Simulation summary

Calculations on TaCo3 (I4/mmm) with EAM (force field) yield a V/N of 12.3 Å^3/atom. When TaCo3 (Pm-3m) is measured, the volume is 12.36 Å³/atom (diffraction).
With SOGGA11, we obtain for Li2CdSnTe4 (I-42m) a V/N of 33.8 Å^3/atom.
With GGA-PBEsol, we obtain for Cr2CuRuNi2Ga2 (C222) (remark: not the ground state) a V/N of 12.2 Å^3/atom.
With HSE06, we obtain for Te (P3121) (at 1 GPa) a V/N of 33.8 Å^3/atom. In the lab, Te (P3221) at ambient pressure shows a volume of 33.77 Å³/atom (diffraction).
Calculations on AuSeH (P-1) with r²SCAN+rVV10 yield a V/N of 21.0 Å^3/atom.
Calculations on Sr2Au3Ge (R-3m) with optB88-vdW yield a V/N of 23.3 Å^3/atom.
Calculations on ordered Cd0.75Zn0.25Se0.5Te0.5 (Amm2) with Stillinger-Weber (force field) yield a V/N of 29.3 Å^3/atom.
Calculations on ScHfZnIn (P4mm) with PET-OMat-S (machine-learned potential) yield a V/N of 20.2 Å^3/atom.
With r²SCAN, we obtain for Ba5RaAs3I3 (Cm) a V/N of 42.9 Å^3/atom.
With PET-MAD-S 1.6+D3(BJ) (machine-learned potential), we obtain for KLiSnS2 (C2/m) a V/N of 25.7 Å^3/atom.
Calculations on InCuS2 (P3m1) with r²SCAN yield a V/N of 19.3 Å^3/atom. Experiment gives InCuS2 (I-42d) a volume of 21.04 Å³/atom (diffraction).
Calculations on Mg6NiPtPd4 (I4/mmm) with HSE06 yield a V/N of 15.4 Å^3/atom.